DFT results

At the DFT (PBEsol) level, the Al₄NiPtCo₂ (110) surface (space group P4/mmm, tetragonal) (6.0 Å thick film) shows a surface formation energy of 2.06 J m⁻².

According to DFT (PBEsol), rocksalt SnTe has a V/N of 30.9 Å3/atom. Experiment gives it a volume of 31.55 Å³/atom (diffraction).

According to LAK, Ga₅P₂As₃ (space group Imm2, orthorhombic) (remark: doubtful: it includes the strain energy of another functional's geometry) has an E_f of -0.50 eV per atom.

At the PBEsol+D3(BJ) level, In3Al3AsP5 (space group Cm) shows a computed E_gap of 1.42 eV.

According to DFT (PBEsol), substitutional Ge on the Al site in 2H-AlP (1/18 substitution) has a computed widest band gap in the vicinity of the Fermi level of 1.172 eV and a computed energy gap between occupied and unoccupied states of 0.000 eV. In the lab, undoped AlP (F-43m) shows a band gap of 2.42 eV (298 K).

According to PW91, Al (space group Fm-3m, cubic) has a density of states within about 0.4 eV of the Fermi energy of 0.425 states/eV per atom, a direction-averaged ωp of 12.51 eV and a bulk resistivity × MFP, directional mean of 4.987 10⁻¹⁶ Ω m². In the lab, Al (Fm-3m) shows a plasma energy of 15.1 eV (Drude plasma energy) and a product of resistivity and mean free path of 7.6 10⁻¹⁶ Ω m² (single crystal, by Fuchs' model, residual resistivity against thickness).

According to DFT (r2SCAN), a neutral He interstitial defect in gray As (supercell of 32 atoms) has a density of states within about 0.4 eV of the Fermi energy of 0.113 states/eV per atom.

At the PET-OMat-S+D3(BJ) (machine-learned potential) level, GaInSe₂ (space group Pm, monoclinic) shows a bulk modulus K of 30 GPa.

According to DFT (PBEsol), a slab cut parallel to the (11-20) plane of NbN (approximately 7 Å thick, with V on the outermost Nb sites) has a mean nearest-neighbour (NN) spacing of 2.076 Å, a geometric thickness (center to center of the outermost atoms) of 5.438 Å and a minimum distance d_min from a substitution site to any atom in the rest of the slab of 1.942 Å.

According to PBE+D2, the (111) surface of C (space group Fd-3m) (4.1 Å film, hydrogen-capped) has a CBM depth below vacuum of 1.06 eV.

At the PBEsol+D3 level, a sheet of Al4Te2SeS shows a CBM depth below vacuum of 4.03 eV.

According to PET-MAD-S 1.6 (machine-learned potential), TaNb (space group Pm-3m) has a polycrystalline shear modulus in the Voigt-Reuss-Hill approximation of 26.08 GPa, a Hill Young's modulus EH of 73.00 GPa and a ΔE_mix vs. Im-3m Nb and Im-3m Ta of -6.245 meV atom⁻¹.

According to RPBE, the rocksalt TiN (001) surface (space group Fm-3m, cubic) (12.7 Å thick film) has a density of states within about 0.2 eV of the Fermi energy of 0.372 states/eV per atom.

At the DFT (PBE) level, a 2D sheet of Mo₂SSe₃ (space group P2/m, monoclinic) (thickness 1 layer) (remark: doubtful) shows a VBM depth below vacuum of 5.20 eV.

At the DFT (PBEsol) level, the TaNb₂CN₂ (110) surface (space group I4mm, tetragonal) (6.6 Å thick film) shows a density of states within about 0.2 eV of the Fermi energy of 0.584 states/eV per atom.

At the rev-vdW-DF2 level, the NiPtFeMn (110) surface (space group P4mm, tetragonal) (11.4 Å thick film) shows a net spin moment of 1.87 μB per atom.

At the DFT (PBEsol) level, Al₃Cu₃Ru₄ (space group C2/m, monoclinic) shows a V/N of 12.8 Å3/atom.

According to WC, substitutional Hf on the Ca site in Pd₂CaGe₂ (space group I4/mmm, tetragonal) (1/5 substitution) has a density of states within about 0.4 eV of the Fermi energy of 0.520 states/eV per atom.

At the PBE+D3(BJ) level, a 2D sheet of MoWS₃Se (space group Pm, monoclinic) (thickness 1 layer) (remark: doubtful) shows an electron effective mass m* of 0.48 mₑ.

At the PBE+D3(BJ) level, a 2D sheet of TaHfSe₄ (space group P2/m, monoclinic) (thickness 1 layer) shows a computed E_gap of 0.00 eV.

At the DFT (r2SCAN) level, Cd₂SSe (space group Pmn2₁, orthorhombic) shows a lattice parameter a of 4.249 Å, a lattice constant b of 8.509 Å, a c-axis length of 6.000 Å, a theoretical density of 5.142 g/cm3, a mean nearest-neighbour (NN) spacing of 2.575 Å and a smallest interatomic separation of 2.548 Å.

According to optB88-vdW, substitutional P on the Ge site in GeSi₄C (space group P3m1, trigonal) (1/4 substitution) has a density of states within about 0.4 eV of the Fermi energy of 0.150 states/eV per atom.

At the DFT (PBEsol) level, InAl₅SbAs₄P (space group Cm, monoclinic) shows a hole conductivity effective mass (directional harmonic mean) of 0.238 mₑ, a polycrystalline shear modulus in the Voigt-Reuss-Hill approximation of 34.99 GPa, a Hill Young's modulus EH of 89.51 GPa, an ω_max(Γ) of the simulation cell of 387.2 cm-1, a mixing enthalpy with respect to Cm In₆SbAs₄P and Cm Al₆SbAs₄P of 8.195 meV atom⁻¹ and an isotropic Poisson ratio (VRH) of 0.279.

According to DFT (r2SCAN), the NiPtCoFe (110) surface (space group P4mm, tetragonal) (3.7 Å thick film) (remark: doubtful: it includes the strain energy of another functional's geometry) has a surface formation energy of 2.20 J m⁻².